Computed values

## orthorhombic ordered Hf$_{0.5}$Zr$_{0.5}$WP$_2$ (Pmm2)
CHGNet 0.3.0 (machine-learned potential) results
volume: 16.3 Å³/atom

## orthorhombic Ti-Pd compound Ti$_2$Pd$_3$ (Cmcm)
MEAM (force field) results
volume: 15.3 Å³/atom
expt.: volume = 15.33 Å³/atom (diffraction)

## rutile VO2 (P42/mnm), spins ferromagnetic
DFT (PBE) results
volume: 10.0 Å³/atom
expt.: VO2 (P42/mnm): volume = 9.77 Å³/atom (diffraction)

## Sn2SeTe (P4/mmm), +0.75% biaxial strain in the (100) plane
DFT-LDA results
volume: 28.2 Å³/atom

## rhombohedral silver chromium telluride AgCrTe$_2$ (R3m)
r2SCAN+rVV10 results
volume: 25.8 Å³/atom

## monoclinic cadmium silver gallium oxide Cd$_4$AgGaO$_6$ (P2/m)
r2SCAN meta-GGA results
volume: 12.6 Å³/atom

## Ba2ZnWO6 (Fm-3m)
DFT (PBEsol) results
volume: 13.3 Å³/atom
expt.: volume = 13.37 Å³/atom (diffraction)

## CsCl-type AgZn, -0.75% isotropic strain within the (001) plane
DFT (PBE) results
volume: 16.3 Å³/atom
expt.: unstrained AgZn (Pm-3m): volume = 15.72 Å³/atom (diffraction)

## orthorhombic cesium alanate (CsAlH$_4$) (Cmc2$_1$)
DFT (PBE) results
volume: 16.9 Å³/atom

## FeSi-type cobalt monosilicide
r2SCAN meta-GGA results
volume: 10.6 Å³/atom

## trigonal Co-Au-Cu compound CoAuCu (P3m1)
optB88-vdW results
volume: 14.1 Å³/atom

## orthorhombic indium bismuthide (InBi) (Immm)
PET-OMat-S (machine-learned potential) results
volume: 30.6 Å³/atom
expt.: InBi (P4/nmm): volume = 29.88 Å³/atom (diffraction)